Simulation summary

In the lab, unstrained Cu2GeS3 (Cc) shows a band gap of 1.65 eV (powder, 295 K, quantum-efficiency edge). According to DFT-PBEsol, monoclinic Cu2GeS3 (+1.5% biaxial strain in (010), no Poisson relaxation) (remark: doubtful: the gap is so narrow that the bands may be crossed or inverted) has a calculated Eg of 0.11 eV. At the hybrid DFT (HSE06) level, C4SiTa2W (space group P3m1, no. 156) ((0001) biaxial strain, ε = +1.6%) shows a calculated Eg of 0.00 eV. According to MACE-MPA-0 (machine-learned potential), Al2Sc3Zn (space group P4/mmm, no. 123) has a formation energy per atom of -0.43 eV atom⁻¹. At the SevenNet-l3i5+D3(BJ) (machine-learned potential) level, Br3F2HI3Sc3 (space group Cm, no. 8) shows a G_VRH of 9.47 GPa, a Young's modulus E in the Hill approximation of 25.39 GPa, a frequency of the highest optical mode at Γ in the computed cell of 864.0 1/cm, an energy of mixing ΔE_mix (reference states: ScHBrI and ScFBrI, both in space group R3m) of -16.84 meV/atom and a Poisson's ratio νH in the Hill approximation of 0.341.